Simulation summary

Calculations on ordered GeS0.75Se0.25 (I4/mmm) with LDA (remark: doubtful: it includes the strain energy of another functional's geometry) yield an energy of formation of -0.31 eV/atom. With r²SCAN, we obtain for ordered Si0.5Ge0.125Sn0.375 (R3m) (+1% biaxial strain parallel to (0001)) a lowest optical phonon at the zone centre (negative if imaginary) of 38.29 cm⁻¹. Calculations on CsN2 (I4/mmm) (on the lattice of CsO2) with r2SCAN+SOC yield a density of states within about 0.2 eV of the Fermi level of 0.577 states/eV per atom and a mean Fermi velocity of 4.209 10⁵ m/s. With optB88-vdW, we obtain for the Nb-Pt compound NbPt2 (Immm) a theoretical band gap of 0.00 eV. With HSE06, we obtain for Ti3GaC (titanium gallium carbide) (Cmcm) a volume of 13.9 Å³/atom. With r²SCAN, we obtain for Ba3CaSe4 (P4/mmm) a lattice constant a of 4.611 Å, a lattice constant c of 12.94 Å, a density of 4.633 g/cm³, a mean distance to the nearest neighbour of 3.141 Å, a shortest distance from Ba to its first shell of neighbours of 3.147 Å and a longest distance from Ba to its first shell of neighbours of 3.416 Å. Calculations on HfPt3S8 (hafnium platinum sulfide) (P-3m1) (+3% biaxial strain parallel to (0001)) with r2SCAN+D3(BJ) yield a theoretical band gap of 0.54 eV. Calculations on V2CN (Amm2) with vdW-DF-cx yield a density of states within about 0.4 eV of the Fermi level of 0.461 states/eV per atom. Calculations on Zr6Ga2FeN3 (zirconium gallium iron nitride) (C2/m) with MACE-MPA-0 (machine-learned potential) yield a lowest optical phonon at the zone centre (negative if imaginary) of 34.95 cm⁻¹. With GGA-PBEsol, we obtain for CsNa2SbSe2S2 (Fmm2) a mean electron mass of 0.84 m_e. Calculations on Ta2GaC (tantalum gallium carbide) (R-3m) with RPA@r2SCAN yield an energy relative to the R3m structure of 96.93 meV/atom. Calculations on LaPt5P (lanthanum platinum phosphide) (P4/mmm) with GGA-PBEsol yield a density of states within about 0.2 eV of the Fermi level of 0.359 states/eV per atom, a shear modulus (Hill average) of 41.81 GPa, a Young's modulus (Hill average) of 116.9 GPa, an elastic constant C11 of 252.1 GPa, an elastic constant C12 of 207.3 GPa and an elastic constant C13 of 131.8 GPa. Calculations on SrCdF4 (strontium cadmium fluoride) (I4_1/a) with vdW-DF2 yield a mean electron mass of 0.54 m_e. Calculations on HfSnO4 (hafnium tin oxide) (P-42_1m) with r2SCAN+SOC yield a volume of 12.3 Å³/atom. With PET-MAD-S 1.6 (machine-learned potential), we obtain for Nb4AuZnC2 (niobium gold zinc carbide) (P-6m2) an energy of formation of -0.47 eV/atom. Calculations on the Pt-Cu-Ag compound Pt2CuAg5 (I4/mmm) with r2SCAN+D3(BJ)-ATM+SOC yield a volume of 15.8 Å³/atom. With r²SCAN, we obtain for ordered HfSi1.5Ge2.5 (R3m) a density of 5.570 g/cm³, a mean distance to the nearest neighbour of 2.448 Å, a lattice constant a of 3.994 Å, a lattice constant c of 52.09 Å and a mean distance from the Hf site to its 4 nearest neighbours of 2.621 Å. Calculations on In2MnZnF6 (indium manganese zinc fluoride) (Fm-3m) with HSE06 yield a net moment of 0.50 μB/atom. With AM05, we obtain for the La-Ag-Ga compound La2Ag3Ga (Cm) (remark: doubtful: it includes the strain energy of another functional's geometry) an energy of formation of -0.38 eV/atom. In experiments on CaWO4 (I41/a), the formation enthalpy is -387 kcal/mol (298 K). Calculations on CaWO4 (I41/a) with LDA yield an energy of formation of -3.02 eV/atom. Calculations on the Ti-Cu-Al compound Ti2CuAl5 (P4/mmm) with HSE06 yield a density of states within about 0.2 eV of the Fermi level of 0.639 states/eV per atom. With vdW-DF-C09, we obtain for PtNiS4 (P2/m) (remark: doubtful: it relaxed to a cell whose proportions differ from the given one's by over 8%) a volume of 15.9 Å³/atom. With GAM, we obtain for ordered GaP0.4As0.2Sb0.4 (I-4m2) an elastic constant C44 of 45.52 GPa, a Poisson's ratio (Hill average) of 0.210, a Vickers hardness (empirical estimate) of 5.803 GPa, a longitudinal speed of sound in a polycrystal of 4.702 km/s, a transverse speed of sound in a polycrystal of 2.848 km/s and an elastic Debye temperature of 318.2 K. With SCAN, we obtain for the W-Ir-Rh compound W2IrRh (I4/mmm) (remark: doubtful: it includes the strain energy of another functional's geometry) an energy of formation of -0.27 eV/atom. With r²SCAN, we obtain for Ru4Al3In9 (P1) (+2.4% biaxial strain in the (001) plane, other dimensions held) a lowest optical phonon at the zone centre (negative if imaginary) of 48.87 cm⁻¹. With GGA-PBEsol, we obtain for ordered In0.25Al0.75P0.5As0.5 (R3m) (+1% biaxial strain parallel to (0001)) a lowest optical phonon at the zone centre (negative if imaginary) of 50.98 cm⁻¹, a mean electronic relative permittivity of 9.651, a long-wavelength refractive index (mean over directions) of 3.107 and a birefringence (extraordinary less ordinary index) of -0.003. Calculations on Bi2Te2S (C2/m) with HSE06+D3(BJ) yield a highest zone-centre vibration of the computed cell of 208.4 cm⁻¹. With PET-OMat-S (machine-learned potential), we obtain for the Sc-Ru-Al compound Sc2Ru2Al (Immm) (under biaxial strain of +1.6% in the (001) plane, other dimensions fixed) an energy relative to the unstrained cell of 9.024 meV/atom and a mean in-plane stress, positive in tension of 4.893 GPa. As measured, unstrained WSe2 (P63/mmc) has a highest zone-centre phonon of 310 cm⁻¹ (resonant Raman scattering). Calculations on 2H-WSe2 (+3% [11-20]/[0001] shear strain) with GFN1-xTB (tight binding) (remark: doubtful: it relaxed to a cell whose proportions differ from the given one's by over 8%; without LO-TO splitting) yield a top optical phonon of 311 cm-1. With r²SCAN, we obtain for ordered Cd0.2Hg0.4Zn0.4S (I-4m2) (in the unit cell of CdHg2Zn2Se5) a theoretical band gap of 0.65 eV. With PET-OMat-S (machine-learned potential), we obtain for HfPt2O6 (hafnium platinum oxide) (P-31m) a shear modulus (Hill average) of 87.31 GPa, a Young's modulus (Hill average) of 229.0 GPa, an elastic constant C11 of 360.7 GPa, an elastic constant C12 of 168.7 GPa, an elastic constant C13 of 170.1 GPa and an elastic constant C33 of 195.3 GPa. Calculations on ordered Ga0.75Al0.25P0.5Sb0.5 (P3m1) with r²SCAN yield a density of 4.603 g/cm³, a mean distance to the nearest neighbour of 2.444 Å, a lattice constant a of 4.084 Å, a lattice constant c of 13.53 Å and a mean distance from the Sb site to its 4 nearest neighbours of 2.595 Å.